Computed values

KCo3O6 in C2 / r2SCAN+U / crystallographic density D_x: 3.98 g/cm^3
Na₂BeSiO₄ in I4̄, No. 82 / r2SCANh / computed E_gap: 6.58 eV
ZrAl₈C₇ in R3̄m, No. 166 / DFT (r2SCAN) / mean atomic volume: 11.7 Å³ per atom
Cs3NaLiF5 in Cm / r2SCAN0 / computed E_g^dir: 9.04 eV / crystallographic density D_x: 4.24 g/cm^3 / signed distance to the hull of all other phases (positive above): 46 meV per atom
CsNaSnO3 in Cmcm / r2SCAN+rVV10 / shear modulus μ: 20 GPa / elastic modulus (E): 55 GPa
Eu3(PO4)2 in P-3 / r2SCAN+rVV10 / computed E_g^dir: 0.53 eV
MnFeSn4 in P4/nbm / DFT (r2SCAN) / shear modulus μ: 49 GPa / elastic modulus (E): 118 GPa
NbRuSn in F4̄3m, No. 216 / DFT (r2SCAN) / net magnetization: 0.00 Bohr magnetons per atom
Ni₂ZrSb in P6₃/mmc, No. 194 / DFT (r2SCAN) / crystallographic density D_x: 8.68 g/cm^3 / signed distance to the hull of all other phases (positive above): 30 meV per atom / cohesive energy: 4.97 eV atom⁻¹ / D(E_F): 0.71 per eV per atom
Ba₄Gd₂Co₂O₁₁ in C2, No. 5 / DFT (r2SCAN) / ΔE_f: -2.63 eV atom⁻¹
Nb6Ni7 in R-3m / DFT (PBE) / mean atomic volume: 14.0 Å³ per atom
NaLa₂MnO₆ in P2₁/c, No. 14 / DFT (PBE) / ΔE_f: -2.50 eV atom⁻¹
Cu₂ZnO₄ in Fd3̄m, No. 227 / DFT (r2SCAN) / ΔE_f: -0.93 eV atom⁻¹
TlPt2Se3 in P-3m1 / DFT (r2SCAN) / ΔE_f: -0.52 eV atom⁻¹
Sr₂MgUO₆ in I4/m, No. 87 / DFT (r2SCAN) / ΔE_f: -3.30 eV atom⁻¹
BaSb₂O₄ in C2/c, No. 15 / r2SCAN+rVV10 / mean atomic volume: 17.5 Å³ per atom
BaHfS₃ in Pm3̄m, No. 221 / r2SCAN+rVV10 / crystallographic density D_x: 5.55 g/cm^3 / signed distance to the hull of all other phases (positive above): 29 meV per atom / cohesive energy: 5.76 eV atom⁻¹
CsHgScTe₃ in Cmcm, No. 63 / DFT (r2SCAN) / computed E_gap: 1.07 eV
LiCuFe₂O₄ in Pm, No. 6 / r2SCAN+U / computed E_gap: 1.52 eV
AgF₂ in I4₁/a, No. 88 / DFT (r2SCAN) / computed E_gap: 0.98 eV [experiment: AgF2 (alpha-AgF2, Pbca): band gap = 2.2 eV (ceramic, spectroscopic ellipsometry)]
EuPt4Cu in P-6m2 / r2SCAN+U / E(trivalent) − E(divalent): 0.37 eV per ion / volume contraction on going from the divalent to the trivalent state: 1.7 %
RbLuMg₂Se₄ in R3̄m, No. 166 / G0W0 from r2SCAN / lowest direct E_g^QP (G0W0 from r2SCAN): 4.02 eV / difference between the direct and fundamental band gaps (G0W0 from r2SCAN): 0.03 eV
CuInSnS₄ thiospinel in Imma, No. 74 / DFT (r2SCAN) / mean atomic volume: 20.8 Å³ per atom
LiTlO₂ in Pmc2₁, No. 26 / DFT (r2SCAN) / mean atomic volume: 13.5 Å³ per atom